| Crystal | Space group | Case | observed | Theory | Remark | Result |
|---|---|---|---|---|---|---|
| SiGe | P-3m1 | -4.5% uniaxial strain along [0001] | - | Tersoff (force field) | - | energy relative to the unstrained cell 22.83 meV/atom; uniaxial stress, positive in tension -7.620 GPa |
| GaSbSeTe₂ | - | isolated sheet | - | LDA | - | electron affinity 5.21 eV |
| tetragonal LaYGa₂O₆ | No. 121 | - | - | MACE-MPA-0 (machine-learned potential) | - | formation energy -2.79 eV/atom |
| rhombohedral ZrSn₃S₈ | No. 166 | - | - | GGA-PBEsol | - | hole mass (harmonic mean over directions) 0.956 m_e; shear modulus (Hill average) 24.39 GPa; Young's modulus (Hill average) 60.84 GPa; elastic constant C11 76.71 GPa; elastic constant C12 22.80 GPa |
| CdHgSeTe | R3m | - | - | GGA-PBEsol | - | lattice constant a 4.466 Å; lattice constant c 21.83 Å; density 6.863 g/cm³; mean distance to the nearest neighbour 2.697 Å |
| In2GaAlAs4 | Pmm2 | on the lattice of In2GaAlSb4 | - | r²SCAN0 | - | theoretical smallest direct gap 0.720 eV |
| tetragonal ordered PbZr₀.₅Ti₀.₅O₃ | No. 123 | - | - | SevenNet-0 (machine-learned potential) | - | volume 13.8 Å³/atom |
| KFe2As2 | I4/mmm | -0.5% uniaxial strain along [100] | unstrained KFe2As2 (I4/mmm): band gap 0 eV (a metal, no gap) | GGA-PBEsol | - | theoretical band gap 0.00 eV |
| tetragonal strontium aluminum tantalate (Sr₂AlTaO₆) | No. 123 | - | - | MACE-MPA-0 (machine-learned potential) | - | elastic constant C44 101.1 GPa; Poisson's ratio (Hill average) 0.242; longitudinal speed of sound in a polycrystal 6.795 km/s; transverse speed of sound in a polycrystal 3.966 km/s; elastic Debye temperature 565.2 K |
| zinc blende cadmium monosulfide | No. 216 | -0.75% uniaxial strain along [111] | CdS (F-43m): highest zone-centre phonon 246 cm⁻¹ (film, 4.1 nm, 100 K, in situ resonant Raman) | GGA-PBE | without LO-TO splitting | highest zone-center phonon frequency 219 cm-1 |
| CsCl-type PdIn | - | - | a = 3.246 Å (CsCl type) | r²SCAN | - | density 10.48 g/cm³; mean distance to the nearest neighbour 2.834 Å; lattice constant a 3.273 Å; mean distance from the In site to its 8 nearest neighbours 2.834 Å |
| hexagonal Li₆CoBi₂ | No. 189 | - | - | LDA | - | spin polarisation near the Fermi level -49.72 %; largest spin moment on one atom 1.227 μB |
| cubic yttrium platinum bismuth (YPtBi) | No. 216 | - | - | GGA-PBEsol | - | bulk modulus 99 GPa |
| GaBNSb | Pmm2 | - | - | PET-MAD-S 1.6 (machine-learned potential) | - | volume 17.6 Å³/atom |
| trigonal ordered CdS₀.₂₅Se₀.₅Te₀.₂₅ | No. 156 | +0.75% biaxial strain in the (0001) plane | - | GGA-PBE | doubtful: the gap is so narrow that the bands may be crossed or inverted | theoretical smallest direct gap 0.058 eV |
| hexagonal tungsten monocarbide | - | - | volume 10.38 Å³/atom (300 K, diffraction) | LDA | - | volume 10.2 Å³/atom |
| tetragonal YAl₇N₈ | No. 123 | at 1.5 GPa | - | GGA-PBEsol | - | change in volume -0.651 % |
| gamma-indium(II) selenide | - | +1% uniaxial strain along [0001] | unstrained InSe (rhombohedral, R3m): smallest direct gap 1.35 eV | PBE+D3(BJ) | - | theoretical smallest direct gap 0.365 eV |
| trigonal Ru₃SiGe₄ | No. 156 | - | - | r²SCAN | - | density of states within about 0.2 eV of the Fermi level 0.697 states/eV per atom |
| ordered W₀.₅Mo₀.₅Se₂ | - | isolated sheet | - | GGA-PBE | - | hole mass (harmonic mean over directions) 0.542 m_e |
| fcc copper | - | - | - | LDA | - | density of states within about 0.2 eV of the Fermi level 0.287 states/eV per atom; mean Fermi velocity 11.19 10⁵ m/s; energy relative to the bcc structure -44.54 meV/atom |
| rhombohedral ordered ZnS₀.₆Se₀.₄ | No. 160 | - | - | GGA-PBEsol | without LO-TO splitting | highest zone-center phonon frequency 333 cm-1 |
| orthorhombic HfMoTi₂O₈ | No. 65 | - | - | TPSS | - | net magnetic moment 0.17 μB/atom |
| monoclinic OsFe₃B₄ | No. 6 | - | - | PET-OMat-S (machine-learned potential) | without LO-TO splitting | highest zone-center phonon frequency 726 cm-1 |
| L12 GaNi₃ | - | - | - | r²SCAN | - | density of states within about 0.2 eV of the Fermi level 0.595 states/eV per atom; mean Fermi velocity 3.083 10⁵ m/s; spin polarisation near the Fermi level -61.53 %; largest spin moment on one atom 0.352 μB |
| rhombohedral indium trichloride (InCl₃) | No. 167 | - | - | HSE06@PBE | - | theoretical band gap 3.29 eV |
| orthorhombic ordered Hf₀.₅Zr₀.₅NbSi₂ | No. 47 | at 9 GPa | - | GGA-PBE | - | theoretical band gap 0.00 eV |
| HfTi3Si8 | Amm2 | -3% biaxial strain in the (100) plane, other dimensions held | - | GGA-PBE | - | density of states within about 0.4 eV of the Fermi level 0.262 states/eV per atom; energy relative to the unstrained cell 26.71 meV/atom; mean in-plane stress, positive in tension -10.08 GPa |
| hexagonal indium(II) telluride (InTe) | No. 194 | - | InTe (I4/mcm): density 6.29 g/cm³ (298 K) | PBE+D3(BJ) | - | lattice constant a 4.310 Å; lattice constant c 17.54 Å; density 5.707 g/cm³; mean distance to the nearest neighbour 2.822 Å; shortest distance from In to its first shell of neighbours 2.786 Å; longest distance from In to its first shell of neighbours 2.859 Å |
| trigonal ReVS₃Se | No. 156 | - | - | r²SCAN+rVV10 | - | density of states within about 0.2 eV of the Fermi level 0.737 states/eV per atom |
| FePtNi6 | P4/mmm | - | - | EAM (force field) | - | volume 11.2 Å³/atom |
| orthorhombic CoNiAl₂ | No. 65 | +1% biaxial strain in the (001) plane, other dimensions held | - | PW91 | - | density of states within about 0.2 eV of the Fermi level 0.618 states/eV per atom |